Calculated properties

Calculations on OsV3N (space group Pm-3m, #221) with r²SCAN yield an atomic volume of 11.8 Å³/atom.
Calculations on Mo3Hf4K2Si3O24 (space group C2, #5) with r²SCAN yield an atomic volume of 16.6 Å³/atom.
With r²SCAN, we obtain for V2Cr2C3 (space group Cmcm) an atomic volume of 9.4 Å³/atom.
Calculations on Sn2CaO5 (space group Cmcm, #63) with r²SCAN yield an atomic volume of 14.3 Å³/atom.
Calculations on NaTiO5P (space group Pnma, #62) with r²SCAN yield an atomic volume of 11.6 Å³/atom.
With r²SCAN, we obtain for Al3AgTl2Si3O12 (space group Cc, #9) an atomic volume of 17.7 Å³/atom.
With r²SCAN+rVV10, we obtain for Sn2Ca6Sr3GeS12 (space group Pmm2, #25) an atomic volume of 24.1 Å³/atom.
Calculations on NiDyB4 (space group I4/mmm, #139) with r²SCAN yield an atomic volume of 10.0 Å³/atom.
Calculations on CsIn5Te4O12I4Br4 (space group P1, #1) with r²SCAN yield an atomic volume of 25.7 Å³/atom.
With r²SCAN, we obtain for PdAl2O4 (space group I-42d) an atomic volume of 13.1 Å³/atom.
With r²SCAN+rVV10, we obtain for BaSbAs (space group Pm, #6) an atomic volume of 32.1 Å³/atom.
With r²SCAN, we obtain for Ta4MgO11 (space group C2, #5) an atomic volume of 11.7 Å³/atom.
When V2Cu2O7 (P-1) is measured, the volume is 12.24 Å³/atom (diffraction). Calculations on V2Cu2O7 (space group P-1, #2) with r²SCAN+U yield an atomic volume of 12.2 Å³/atom.
With r²SCAN, we obtain for Ta6O5N2 (space group I4/mmm, #139) an atomic volume of 11.9 Å³/atom.
With r²SCAN+rVV10, we obtain for ordered Hg0.5Zn0.5S (space group R3m, #160) an atomic volume of 22.3 Å³/atom.
Calculations on TbPbF5 (space group P3m1, #156) with r²SCAN yield an atomic volume of 15.1 Å³/atom.
With HSE, we obtain for Sn2Lu2O7 (space group P41212, #92) an atomic volume of 14.2 Å³/atom.
Calculations on GeSi9C10 (space group P3m1) with HSE yield an atomic volume of 10.4 Å³/atom.
When NaIO3 (Pnma) is measured, the volume is 14.94 Å³/atom (diffraction). Calculations on NaIO3 (space group Pnma, #62) with r²SCAN yield an atomic volume of 14.8 Å³/atom.
Measurements on LaH2 (Fm-3m) find a volume of 15.00 Å³/atom (diffraction). Calculations on fluorite-type LaH2 (space group Fm-3m) with r²SCAN yield an atomic volume of 15.2 Å³/atom.
Calculations on Bi2OsNbHf4 (space group I4/mcm, #140) with r²SCAN yield an atomic volume of 21.5 Å³/atom.
With r²SCAN+rVV10, we obtain for InGeTe3 (space group P-31m, #162) an atomic volume of 32.1 Å³/atom.
With r²SCAN, we obtain for Re3MoO8 (space group P2, #3) an atomic volume of 10.5 Å³/atom.
Experiment gives AlAs (F-43m) a volume of 22.67 Å³/atom (diffraction). With r²SCAN+rVV10, we obtain for AlAs (space group P42/mnm, #136) an atomic volume of 23.8 Å³/atom.
With r²SCAN+rVV10, we obtain for Al2AgAsTe2 (space group I-4m2, #119) an atomic volume of 27.6 Å³/atom.
With r²SCAN+rVV10, we obtain for Al2Si4O12 (space group P-1, #2) an atomic volume of 11.9 Å³/atom.
Calculations on GaBa3N3 (space group Pnma, #62) with HSEsol yield an atomic volume of 22.1 Å³/atom.
Calculations on PrFeO4 (space group P21/c) with r²SCAN yield an atomic volume of 11.6 Å³/atom.
Calculations on Mo3W4Te6S8 (space group R3, #146) with r²SCAN+rVV10 yield an atomic volume of 21.8 Å³/atom.
Calculations on GaCuSi2As4 (space group Pc, #7) with HSE yield an atomic volume of 21.2 Å³/atom.
With HSE, we obtain for ordered CsCdIn0.5Al0.5Te3 (space group C2/c, #15) an atomic volume of 40.2 Å³/atom.
Calculations on Mg2LiBTe4 (space group I-42m, #121) with B3LYP yield an atomic volume of 29.8 Å³/atom.